* cubic ordered CdSe0.25S0.75 in P-43m, cubic: PET-OMAD-S (machine-learned potential) volume per atom 25.5 Å³/atom
* L21 Pd2SnY: optB88-vdW volume per atom 19.9 Å³/atom [experiment: volume = 18.81 Å³/atom (diffraction)]
* zinc-blende InP in F-43m, +2% biaxial strain in the (111) plane: GFN1-xTB (tight binding) volume per atom 27.3 Å³/atom [experiment: unstrained InP (F-43m): volume = 25.03 Å³/atom (diffraction)]
* hexagonal Br3CsTi in P63/mmc, hexagonal: GGA-PBEsol volume per atom 30.0 Å³/atom [experiment: volume = 32.27 Å³/atom (diffraction)]
* omega-phase titanium: GGA-PBEsol volume per atom 16.5 Å³/atom [experiment: Ti (P63/mmc): volume = 17.66 Å³/atom (diffraction)]
* titanium mononitride: r²SCAN volume per atom 9.5 Å³/atom [experiment: volume = 9.49 Å³/atom (diffraction)]
* CsCl-type MgPd in Pm-3m, cubic: SevenNet-0 (machine-learned potential) volume per atom 16.2 Å³/atom [experiment: volume = 15.78 Å³/atom (diffraction)]
* B2 AuY in Pm-3m, cubic: r²SCAN volume per atom 23.0 Å³/atom [experiment: volume = 22.54 Å³/atom (diffraction)]
* 3C-SiC in F-43m, -3.6% biaxial strain in the (001) plane: GFN1-xTB (tight binding) volume per atom 10.8 Å³/atom [experiment: unstrained SiC (F-43m): volume = 10.35 Å³/atom (diffraction)]
* orthorhombic Cd2HgS3 in Imm2, orthorhombic: Stillinger-Weber (force field) volume per atom 24.9 Å³/atom
* trigonal AlB2P2Sb in P3m1, trigonal: DFT-LDA volume per atom 16.3 Å³/atom
* L10 CuPd in P4/mmm: MEAM (force field) volume per atom 12.7 Å³/atom [experiment: CuPd (Pm-3m): volume = 13.34 Å³/atom (diffraction)]
* tetragonal palladium(II) oxide in P42/mmc, tetragonal: RPBE volume per atom 13.3 Å³/atom [experiment: volume = 12.23 Å³/atom (diffraction)]
* zinc-blende Si0.5Ge0.5: GGA-PBE volume per atom 22.1 Å³/atom
* hexagonal osmium in P63/mmc, hexagonal, at 3 GPa: PET-OMAD-S (machine-learned potential) volume per atom 13.8 Å³/atom [experiment: Os (P63/mmc) at ambient pressure: volume = 13.98 Å³/atom (diffraction)]
* β-mercuric sulfide: GGA-PBEsol volume per atom 25.5 Å³/atom [experiment: volume = 25.05 Å³/atom (diffraction)]